{"formula": "CuBO2", "sg": "I-42d", "case": "(110) surface, 15.2 Å film", "xc": "r2SCAN meta-GGA", "calculated band gap [eV]": 1.22}
{"formula": "orthorhombic ordered PbSe0.25Te0.25S0.5", "sg": "Cmmm", "xc": "HSE06 hybrid DFT", "calculated band gap [eV]": 0.60}
{"formula": "monoclinic ordered Ba0.2Ca0.8Te", "sg": "C2/m", "case": "(100) surface plane, slab thickness = 13.1 Å", "xc": "DFT (PBEsol)", "calculated band gap [eV]": 1.23}
{"formula": "monoclinic ordered Zr0.5Ti0.5O2", "sg": "P21", "case": "(001) surface plane, slab thickness = 5.1 Å", "observed": "bulk Zr0.5Ti0.5O2 (alloy, Pbcn): band gap 3.65 eV (diffuse reflectance at room temperature)", "xc": "HSE06 hybrid DFT", "calculated band gap [eV]": 4.16}
{"formula": "hexagonal Au-Ag-Sn compound Au3Ag2Sn3", "sg": "P63/mcm", "case": "(11-20) surface plane, slab thickness = 8.2 Å", "xc": "HISS", "calculated band gap [eV]": 0.00}
{"formula": "hexagonal NbTe2 (niobium(IV) telluride)", "sg": "P-6m2", "case": "2D sheet, 3 monolayers", "observed": "bulk NbTe2 (C2/m): band gap 0 eV (a metal, no gap)", "xc": "HSE06+D3(BJ)", "calculated band gap [eV]": 0.00}
{"formula": "TlCuBiCl6", "sg": "C2", "xc": "r2SCAN+rVV10", "calculated band gap [eV]": 1.05}
{"formula": "Ruddlesden-Popper Sr2TiO4", "sg": "I4/mmm", "observed": "optical gap 3.46 eV (from a Tauc plot for an indirect gap, at an unstated temperature, by diffuse reflectance, on a powder)", "xc": "CAM-B3LYP", "calculated band gap [eV]": 6.66}
{"formula": "orthorhombic NaRaAgAs2 (sodium radium silver arsenide)", "sg": "F222", "xc": "LAK", "calculated band gap [eV]": 0.00}
{"formula": "orthorhombic Ta3O7F", "sg": "Cmmm", "case": "(010) surface plane, slab thickness = 10.7 Å", "xc": "HISS", "calculated band gap [eV]": 4.57}
{"formula": "CrN", "sg": "I4/m", "case": "(110) surface, 15.9 Å film", "xc": "PBEsol+DMFT", "calculated band gap [eV]": 0.00}
{"formula": "RbIF", "sg": "Fmmm", "xc": "HSEsol", "calculated band gap [eV]": 2.48}
{"formula": "rhombohedral ordered In0.2Ga0.8P", "sg": "R3m", "case": "(11-20) surface plane, slab thickness = 7.8 Å", "xc": "HSE06 hybrid DFT", "calculated band gap [eV]": 1.96}
{"formula": "CaMgGa2Al", "case": "(100) film, about 11 Å thick", "xc": "HISS", "calculated band gap [eV]": 0.00}
{"formula": "orthorhombic Ba-Pt-Zn compound BaPtZn3", "sg": "Cmc21", "case": "(010) surface plane, slab thickness = 12.0 Å", "xc": "r2SCAN meta-GGA", "calculated band gap [eV]": 0.00}
{"formula": "trigonal ordered In0.5Al0.5P0.5Sb0.5", "sg": "P3m1", "case": "(11-20) surface plane, slab thickness = 8.5 Å", "xc": "HISS", "calculated band gap [eV]": 1.89}
{"formula": "hexagonal Zr-Ru-Ni-Ga compound Zr3Ru2NiGa3", "sg": "P-62m", "case": "(10-10) surface plane, slab thickness = 18.4 Å", "xc": "HSE06 hybrid DFT", "calculated band gap [eV]": 0.00}
{"formula": "tetragonal Cs2TeI4", "sg": "I4/mmm", "case": "(101) surface plane, slab thickness = 12.9 Å", "xc": "HISS", "calculated band gap [eV]": 2.89}
{"formula": "tetragonal Pt-Pd-Zn compound Pt4Pd5Zn4", "sg": "I4/m", "case": "(110) surface plane, slab thickness = 6.8 Å", "xc": "HSE06 hybrid DFT", "calculated band gap [eV]": 0.00}
{"formula": "hexagonal Zr-Pt-Pd-Ga compound Zr2PtPdGa2", "sg": "P-6m2", "case": "(11-20) surface plane, slab thickness = 4.5 Å", "xc": "HSE06 hybrid DFT", "calculated band gap [eV]": 0.00}
{"formula": "tetragonal Mg-La-Cu compound MgLa2Cu2", "sg": "P4/mbm", "xc": "vdW-DF-C09", "calculated band gap [eV]": 0.00}
{"formula": "tetragonal Rh-Pt-Al compound Rh4PtAl5", "sg": "P4/mmm", "xc": "HISS", "calculated band gap [eV]": 0.00}
{"formula": "monoclinic ordered In0.5Ga0.5B2As3", "sg": "Cm", "xc": "HSE06 hybrid DFT", "calculated band gap [eV]": 0.95}
{"formula": "triclinic CuAsO2", "sg": "P-1", "case": "2D sheet, 3 monolayers", "xc": "HSE06+D3(BJ)", "calculated band gap [eV]": 2.56}
{"formula": "Mg2Cd3S3Se2", "sg": "Imm2", "case": "(100) surface, 4.2 Å film", "xc": "HSE06 hybrid DFT", "calculated band gap [eV]": 3.12}
{"formula": "orthorhombic SnGe2 (tin germanide)", "sg": "Cmcm", "case": "(001) surface plane, film thickness: 6.9 Å, termination: H", "xc": "DFT (PBEsol)", "calculated band gap [eV]": 0.00}
{"formula": "monoclinic ordered In0.2Ga0.2Al0.6Sb", "sg": "Cm", "xc": "HSE03", "calculated band gap [eV]": 1.20}
{"formula": "AuCuSnBi", "sg": "P3m1", "case": "(11-20) surface, 4.4 Å film", "xc": "r2SCAN meta-GGA", "calculated band gap [eV]": 0.00}
{"formula": "orthorhombic Ta-Nb compound Ta11Nb", "sg": "Cmmm", "case": "(010) surface plane, slab thickness = 20.9 Å", "xc": "optPBE-vdW", "calculated band gap [eV]": 0.00}
{"formula": "tetragonal Ba-Zn compound Ba4Zn", "sg": "I4/m", "xc": "HSE12s", "calculated band gap [eV]": 0.00}
{"formula": "tetragonal MgPb4Te3Se2", "sg": "I4mm", "xc": "GW (G0W0@r2SCAN)", "calculated band gap [eV]": 1.16}
{"formula": "MgCd2STe2", "sg": "P3m1", "case": "(11-20) surface, 6.6 Å film", "xc": "HSE06 hybrid DFT", "calculated band gap [eV]": 2.62}